Compound	Space group	Case	Method	Remark	Result	lab value
Cd₂PCl	P3m1, No. 156	two-dimensional (2D) nanosheet, 3 ML	PBE+D3(BJ)	-	average nearest-neighbor distance 2.547 Å; out-of-plane distance between the outermost atoms 17.56 Å; mean interlayer d-spacing 6.879 Å	-
In	P63/mmc	(0001) surface, 5.4 Å film	rSCAN	doubtful: it includes the strain energy of another functional's geometry	surface formation energy 0.34 J/m²	In (I4/mmm): mean surface energy = 0.6 J/m²
TaIrTe₄ (tantalum iridium telluride)	-	Nb_Ta center in a sheet, dopant: Nb, 25%	r2SCAN	-	electron affinity (EA) 4.54 eV	-
NiSePS2	C2	sheet, 2 layers	PBE+D3(BJ)	-	theoretical band-gap energy 0.00 eV	-
SnPtS4	C2/m	sheet, 3 layers	optB88-vdW	-	E_vac − E_VBM 6.23 eV	-
(100) tetragonal ZrOS surface	-	thickness t = 3.6 Å	rSCAN	-	electron affinity (EA) 4.39 eV	-
SnCuO₂ (tin copper oxide)	P4mm, No. 99	two-dimensional (2D) nanosheet, 3 ML	optB86b-vdW+U	doubtful	work function φ 5.44 eV	-
Pr₂O₃ (praseodymium oxide)	P3̄m1, No. 164	-	r2SCAN	-	atomic volume 15.2 A^3/atom	Pr2O3 (P321): volume = 15.40 Å³/atom (diffraction)
(111) L12 Ni₃Fe surface	-	thickness t = 8.2 Å	LDA	-	magnetic moment 1.17 μ_B/atom	-
HfTaNbC₃ (hafnium tantalum niobium carbide)	P3m1, No. 156	-	LDA	-	electronic density of states near the Fermi level (within about 0.4 eV) 0.296 states/eV per atom	-
InS (indium sulfide)	P6₃/mmc, No. 194	two-dimensional (2D) nanosheet, 3 ML	PBE0@PBE	-	theoretical minimum direct band gap 2.579 eV	bulk InS (β, orthorhombic): smallest direct gap = 2.58 eV
ordered W₀.₂₅Mo₀.₇₅Se₂	P6̄m2, No. 187	neutral V_Se center (site 1 of 4), 36-atom supercell	HSE06@PBE	-	theoretical maximum gap around the Fermi energy 1.237 eV; theoretical occupied-unoccupied gap 1.237 eV	-